First-principles data

DFT (PBEsol) run on HfN3Zr2 [P-3m1], uniaxial strain ∥ [11-20]: +2.4% finished: average volume per atom = 11.8 Å^3/atom
rev-vdW-DF2 run on CdI2-type FeBr2 [P-3m1] finished: average volume per atom = 24.3 Å^3/atom; vs measured: volume 25.63 Å³/atom (293 K, diffraction)
DFT (PBEsol) run on ordered Ta1.5Nb1.5In [Pmm2] finished: average volume per atom = 18.2 Å^3/atom
PET-OMat-S (machine-learned potential) run on PdPtTe2 [P-3m1] finished: average volume per atom = 22.2 Å^3/atom
DFT-LDA run on wurtzite AlN [P63mc], +1.5% biaxial strain in the (0001) plane finished: average volume per atom = 10.4 Å^3/atom; vs measured: unstrained AlN (P63mc): volume 10.43 Å³/atom (diffraction)
r2SCAN meta-GGA run on In6WO12 [R-3], +2% uniaxial strain along [11-20] finished: average volume per atom = 12.5 Å^3/atom; vs measured: unstrained In6WO12 (R-3): volume 12.19 Å³/atom (diffraction)
r2SCAN+rVV10 run on O3-NaO2Sc finished: average volume per atom = 11.5 Å^3/atom; vs measured: volume 11.77 Å³/atom (diffraction)
PBE+U run on Mn3VO4F3 [R3] finished: average volume per atom = 21.1 Å^3/atom
PBE+D3(BJ) run on alpha-Li2O, +2% isotropic strain within the (111) plane finished: average volume per atom = 8.0 Å^3/atom; vs measured: unstrained Li2O (Fm-3m): volume 8.19 Å³/atom (diffraction)
PET-OMAD-S (machine-learned potential) run on ordered Al0.25Ga0.75As [Pm] finished: average volume per atom = 22.8 Å^3/atom
PBE+D3(BJ) run on HfSeTe [P3m1], +1.5% uniaxial strain along [1-100] finished: average volume per atom = 26.7 Å^3/atom
EAM (force field) run on B2 MgAu [Pm-3m], +3% biaxial strain in the (111) plane finished: average volume per atom = 20.0 Å^3/atom; vs measured: unstrained MgAu (Pm-3m): volume 17.31 Å³/atom (diffraction)